Calculated properties

Formula, Symmetry, System, lab value, Functional, Remark, Electron affinity [eV]
(001)-oriented scheelite-type strontium molybdate surface, I41/a, 6.1-Å-thick slab, -, PBE, -, 3.28
Mg2Pb (magnesium plumbide), -, "film, in (110) orientation,, thickness: approx. 10 Å", -, r²SCAN, -, 3.65
GeSe2 (germanium diselenide), I-42d, "(110) slab, 10.7-Å-thick slab", -, PBEsol, -, 4.74
zinc-blende InP, F-43m, "(110) surface, 16.6 Å film", "electron affinity 4.4 eV ((110) face, derived from the photoelectric threshold)", HSE06@PBE, -, 3.91
(11-20)-oriented CuPt-ordered In2PAs surface, -, 4.2-Å-thick slab, -, HSE06@PBE, -, 3.31
In6Se5S, Cm, "isolated sheet, 2L", -, PBE+D3, doubtful, 4.77
BiSbTe3, R3m, "isolated sheet, 2L", -, PBE0@PBE, doubtful, 3.94
(11-20)-oriented In5As3Sb2 surface, R3m, 6.6-Å-thick slab, -, PBEsol, -, 4.51